Simulation summary

DFT-PBEsol run on AlAsPSb (No. 25) finished: mean atomic volume = 21.3 A^3/atom
DFT-PBEsol run on Ag3Sn4 (No. 139) finished: enthalpy of formation = 0.01 eV per atom
PBE+SOC run on lithium gallium telluride (LiGaTe2), two-dimensional crystal (remark: doubtful) finished: electronic DOS in a window of about ±0.2 eV centered on the Fermi energy = 0.302 states/eV per atom
DFT-PBEsol run on Co3GeIrSi3 (No. 146), pressure: 5 GPa finished: relative change in volume ΔV/V_0 = -1.997 %
DFT-PBEsol run on wurtzite InAs (P63mc) finished: average nearest-neighbor distance = 2.635 angstrom, lattice parameter a = 4.298 angstrom, unit-cell edge length c = 7.063 angstrom, average nearest-neighbor distance at the 4-coordinate In site = 2.637 angstrom [measured: a = 4.274 Å (wurtzite)]
DFT-PBE run on MoReSe4, two-dimensional crystal, both in-plane lattice constants changed by +1% finished: electronic DOS in a window of about ±0.2 eV centered on the Fermi energy = 0.456 states/eV per atom
SevenNet-l3i5 (machine-learned potential) run on C2CdHf4Sn (No. 187) finished: enthalpy of formation = -0.71 eV per atom
DFT-PBEsol run on Ca2O6PbZr (No. 123) finished: electron effective mass m* = 0.24 m0
PBE+D3 run on NaCl-type silver(I) iodide, (001) plane strained biaxially by +1.6%, remaining dimensions unchanged finished: E_strain = 4.025 meV/atom, direction-averaged in-plane stress σ_ip (positive for tension) = 1.325 GPa
vdW-DF run on AsCaO6V (No. 8) finished: enthalpy of formation = -2.21 eV per atom
DFT-PBEsol run on Cd4BeTe5 (R3m) finished: mean atomic volume = 31.8 A^3/atom
PET-OMat-S (machine-learned potential) run on wurtzite zinc(II) selenide finished: mean atomic volume = 23.6 A^3/atom [measured: volume = 22.39 Å³/atom (diffraction)]
TPSS run on CaO6Sn2Sr (No. 123) finished: electron effective mass m* = 0.20 m0
SevenNet-l3i5 (machine-learned potential) run on Mg4O8SiSn (No. 156) finished: modulus of rigidity (Hill average) = 31.16 GPa, E_VRH = 84.76 GPa, C11 = 133.2 GPa, C12 = 80.41 GPa, C13 = 57.18 GPa, C33 = 281.7 GPa
DFT-PBEsol run on NiPdPt2Si4 (No. 6), +1.2% shear, axes [100] and [010] finished: average nearest-neighbor distance = 2.369 angstrom, minimum distance from Pt to its nearest neighbors = 2.348 angstrom, first-shell Pt bond distance (max.) = 2.865 angstrom
PET-MAD-S 1.6 (machine-learned potential) run on MoRe3S4Te4 (No. 160) finished: C44 = 28.69 GPa, Poisson's ratio (Hill) = 0.297, speed of sound (longitudinal, polycrystalline) = 3.700 km s⁻¹, S-wave velocity of the polycrystalline material = 1.987 km s⁻¹, elastic Debye temperature θ_D = 237.3 K